Simulation summary

PBEsol run on TaVSe5 (space group I4mm), at 1 GPa finished: net magnetic moment μ = 0.00 μB per atom
r2SCAN run on Mg3MnCr8O16 (space group Cm) finished: calculated lowest unoccupied minus highest occupied band energy on the Brillouin-zone sampling grid (can exceed the band gap, 0 if smaller than 0.1 eV) = 2.31 eV
HSE06@PBE run on AlB3N3P (space group Imm2) finished: calculated Eg = 1.92 eV
PBE run on zinc-blende Si0.5Ge0.5 (space group F-43m) finished: bulk modulus = 74 GPa
rev-vdW-DF2 run on SnPbSSe (space group Pm) finished: average distance from the Pb site to its 3 nearest neighbors = 2.864 angstrom
LDA run on YSc2Ga2N5 (space group Imm2) finished: electron effective mass m* = 0.29 m₀
optB88-vdW run on InGaAlP3 (space group P3m1) finished: mean atomic volume = 23.1 Å^3/atom
vdW-DF run on NiCoB2 (space group P21/m), [100] axis strained by -1.5%, remaining dimensions unchanged finished: calculated Eg = 0.00 eV
MACE-MPA-0 (machine-learned potential) run on fluorite-type MgF2 (space group Fm-3m) finished: mean atomic volume = 10.2 Å^3/atom [measured: MgF2 (P42/mnm): volume = 10.88 Å³/atom (diffraction)]
r2SCAN run on TiCu (space group P-6m2), at 4.5 GPa finished: mean atomic volume = 13.7 Å^3/atom [measured: TiCu (P4/mmm) at ambient pressure: volume = 14.08 Å³/atom (diffraction)]
PBE+D3(BJ) run on CuGaCl4 (space group P2/m) finished: mass per unit volume = 3.599 g/cm^3, avg. NN distance rNN = 2.396 angstrom, lattice parameter a = 5.758 angstrom, cell length b = 3.553 angstrom, lattice constant c = 6.203 angstrom, interaxial angle β in the conventional cell = 90.38 degrees
PBE run on LiAgClBr (space group P4/mmm), +2.4% (100) biaxial strain, out-of-plane dimension fixed (remark: doubtful) finished: frequency of the lowest Γ-point optical mode (negative values denote imaginary frequencies) = -160.7 cm-1
HSE06@PBE run on SnGe3Si2N8 (space group Pm), +1.5% (001) biaxial strain finished: calculated Eg = 3.78 eV
PBE run on SnBiSbTe4, sheet, +1% uniaxial strain in its plane, at right angles to a shortest lattice vector finished: electron affinity (EA) = 4.45 eV
PBEsol run on Fe3CoPdNi (space group Cm) finished: net magnetic moment μ = 1.73 μB per atom
LDA run on AlB5N3P3 (space group Amm2) finished: formation energy from the elements = -0.25 eV per atom
GLLB-SC run on delafossite CuTaN2 (space group R-3m), +1.6% biaxial strain in the (10-10) plane finished: direction-averaged hole mass mh (harmonic mean) = 0.447 m₀
SevenNet-0+D3(BJ) (machine-learned potential) run on NiAs-type MgTe finished: bulk modulus = 54 GPa
GFN1-xTB (tight binding) run on ordered Si0.5Ge0.25Sn0.25 (space group R3m), +1.6% uniaxial strain parallel to [1-100] (remark: without LO-TO splitting) finished: highest-frequency Γ mode without LO–TO splitting = 378 cm-1
PBEsol run on NbWAl6 (space group P4/mmm) finished: formation energy from the elements = -0.27 eV per atom
PBEsol run on Pb2ZrGeN4 (space group Cm), -3% (100) biaxial strain, out-of-plane dimension fixed finished: direction-averaged hole mass mh (harmonic mean) = 0.640 m₀, total energy per atom referenced to zero strain = 20.63 meV per atom, average in-plane normal stress (+ tensile, − compressive) = -6.943 GPa
AM05 run on KCrS2 (space group R-3m) finished: largest local magnetic moment (spin contribution) = 2.797 μ_B [measured: ordered moment = 3.04 μB (for Cr, powder neutron diffraction)]
PET-OMat-S (machine-learned potential) run on Tl2Ga2SeTe3 (space group Cmmm) finished: largest normal-mode wavenumber at the simulation cell's Brillouin-zone center = 235.8 cm-1, configurational energy (Fmm2 ordering taken as zero) = -0.304 meV per atom
r2SCAN run on half-Heusler TiCoSb, pressurized to 6 GPa finished: lattice parameter a = 5.783 angstrom, mass per unit volume = 7.849 g/cm^3, avg. NN distance rNN = 2.504 angstrom, shortest Sb–neighbor distance in the first coordination shell = 2.504 angstrom, maximum first-shell Sb–neighbour separation r_max = 2.504 angstrom, volumetric change = -3.524 % [measured: TiCoSb (C1b half-Heusler, F-43m) at ambient pressure: a = 5.883 Å (X-ray powder diffraction)]
revPBE run on Sn2GeCdO4, two-dimensional crystal (remark: doubtful) finished: electron affinity (EA) = 2.89 eV
rigid-ion Morse (force field) run on TiSiO4 (space group F-43m), F-43m before relaxation finished: mean atomic volume = 20.0 Å^3/atom
PBEsol run on HfSSe, two-dimensional crystal finished: valence band maximum below the vacuum level = 5.69 eV
AM05 run on ordered NiGe0.25Si0.75 (space group R3), -2% (0001) biaxial strain finished: DOS near EF (about ±0.2 eV) = 0.401 states/eV per atom
PET-MAD-S 1.6 (machine-learned potential) run on SrCaF4 (space group Imma) finished: configurational energy (R-3m ordering taken as zero) = -0.036 meV per atom
PBEsol run on BaPbZr2O6 (space group Cm) (remark: without LO-TO splitting) finished: highest-frequency Γ mode without LO–TO splitting = 716 cm-1
PBE run on ordered PtGe0.5Si0.5 (space group P21/m) finished: DOS near EF (about ±0.2 eV) = 0.245 states/eV per atom
PBE run on CrTe2, sheet, +1.6% uniaxial strain along a shortest lattice vector finished: workfunction = 5.06 eV